{"formula": "Pb2SnS3", "sg": "P-3m1", "xc": "GGA-PBEsol", "bulk modulus B0 [GPa]": 60}
{"formula": "c-BN", "case": "uniaxial ε_[110] = +3%, ε⊥ = 0", "xc": "HSE06@PBE", "calculated smallest direct gap [eV]": 10.04, "experiment": "BN (hexagonal (h-BN), P63/mmc): smallest direct gap 6.4 eV (film, 300 K, photocurrent spectroscopy)"}
{"formula": "CaZn2As2", "sg": "P-3m1", "case": "at the lattice parameters of CaZn2P2", "xc": "revTPSS", "hole effective mass (harmonic mean over directions) [m_e]": 0.170}
{"formula": "Zn4SeTe3", "sg": "P-4m2", "xc": "GGA-PBEsol", "bulk modulus B0 [GPa]": 54}
{"formula": "Ba3Sr", "sg": "Fm-3m", "xc": "PET-OMAD-S (machine-learned potential)", "S-wave velocity of the polycrystalline material [km/s]": 1.199, "elastic-constant Debye temperature TD [K]": 103.5}
{"formula": "B4 ZnO", "case": "under 7.5 GPa", "xc": "GGA-PBE", "hole effective mass (harmonic mean over directions) [m_e]": 0.503, "experiment": "ZnO (wurtzite, P63mc) at ambient pressure: hole mass 0.59 m_e"}
{"formula": "B1 RbF", "xc": "GGA-PBEsol", "Poisson's ratio (Hill)": 0.286, "isotropic aggregate VP [km/s]": 3.504, "S-wave velocity of the polycrystalline material [km/s]": 1.917, "elastic-constant Debye temperature TD [K]": 227.0, "experiment": "Poisson's ratio 0.299 (NaCl structure, polycrystal, 298 K, Voigt-Reuss-Hill average of single-crystal constants, from single-crystal elastic constants), longitudinal speed of sound 3.416 km/s (rock salt, 295 K, Hill average of single-crystal constants, ultrasonic pulse), transverse speed of sound 1.828 km/s (rock salt, 295 K, Hill average of single-crystal constants, ultrasonic pulse), Debye temperature 222 K (rocksalt, from elastic constants, zero-temperature value from experimental elastic constants)"}
{"formula": "TiP", "sg": "P63/mmc", "xc": "r²SCAN", "atomic volume [A^3/atom]": 15.8}
{"formula": "antiperovskite Sc3AlC", "xc": "optB88-vdW", "heat of formation [eV per atom]": -0.71}
{"formula": "ceria (CeO2)", "sg": "Fm-3m", "case": "+1% biaxial strain in the (001) plane", "xc": "SevenNet-0 (machine-learned potential)", "strain-induced change in total energy [meV atom⁻¹]": 2.815, "average in-plane stress (tensile positive) [GPa]": 3.314}
{"formula": "SnSi3", "sg": "Fmm2", "case": "under biaxial strain of +0.5% in the (001) plane", "xc": "MACE-MPA-0 (machine-learned potential)", "strain-induced change in total energy [meV atom⁻¹]": 0.352, "average in-plane stress (tensile positive) [GPa]": 0.446}
{"formula": "rock-salt SrO", "sg": "Fm-3m", "xc": "GGA-PBEsol", "remark": "without LO-TO splitting", "highest Γ-point phonon frequency [cm^-1]": 206, "experiment": "highest zone-centre phonon 224.2 cm⁻¹ (TO mode)"}
{"formula": "NaCl-type LaP", "case": "under 2 GPa", "xc": "GGA-PBEsol", "remark": "without LO-TO splitting", "highest Γ-point phonon frequency [cm^-1]": 179}
{"formula": "cubic GaAs", "case": "under 6 GPa", "xc": "GGA-PBEsol", "remark": "without LO-TO splitting", "highest Γ-point phonon frequency [cm^-1]": 287, "experiment": "GaAs (F-43m) at ambient pressure: highest zone-centre phonon 268.2 cm⁻¹ (far-infrared ellipsometry)"}
{"formula": "Mo2TaC2N", "sg": "P-3m1", "xc": "GGA-PBEsol", "N(E) within ~0.2 eV of EF [states/eV per atom]": 0.469, "Hill-averaged shear modulus GH [GPa]": 149.7, "Young's modulus E in the Hill approximation [GPa]": 392.1, "C11 [GPa]": 587.3, "C12 [GPa]": 208.6, "C13 [GPa]": 253.7}
{"formula": "ScInN2", "sg": "P4/mmm", "case": "[001]–[110] shear strain: +2.4%", "xc": "GGA-PBEsol", "bulk modulus B0 [GPa]": 195}
{"formula": "WC-type ZrS", "xc": "GFN1-xTB (tight binding)", "atomic volume [A^3/atom]": 19.9, "experiment": "ZrS (P4/nmm): volume 19.88 Å³/atom (diffraction)"}
{"formula": "MgO", "sg": "Fm-3m", "case": "[001]–[110] shear strain: +3.38%", "xc": "HSE06@PBE", "calculated E_gap [eV]": 6.33, "experiment": "unstrained MgO (Fm-3m): band gap 7.8 eV"}
{"formula": "Zn2STe", "sg": "R3m", "case": "-1.5% uniaxial strain along [0001]", "xc": "HSE06@PBE", "calculated smallest direct gap [eV]": 1.175}
{"formula": "RbO3I", "sg": "R3m", "xc": "SevenNet-l3i5+D3(BJ) (machine-learned potential)", "heat of formation [eV per atom]": -1.14}
{"formula": "GaAl2Sb3", "sg": "I-4m2", "xc": "RPBE", "hole effective mass (harmonic mean over directions) [m_e]": 0.133}
{"formula": "SrGaSnH", "sg": "P3m1", "case": "+1.6% biaxial strain in the (0001) plane, other dimensions held", "xc": "GGA-PBEsol", "calculated E_gap [eV]": 0.38}
{"formula": "WNbCSi", "sg": "P3m1", "xc": "GGA-PBEsol", "lowest optical phonon frequency at Γ (imaginary shown as negative) [cm^-1]": 159.2}
{"formula": "NbCo2Al", "sg": "P4/mmm", "xc": "GGA-PBEsol", "heat of formation [eV per atom]": -0.38}